Simulation summary

Formula; Symmetry; Functional; Result; measured
cubic Sc2O3; -; r2SCAN+rVV10; volume 11.8 Å³/atom; volume 11.80 Å³/atom (diffraction)
ScTi2O3; #189; r2SCAN+rVV10; "EFG asymmetry parameter η at Ti 0.00; ⁴⁹Ti quadrupole coupling constant 8.37 MHz"; -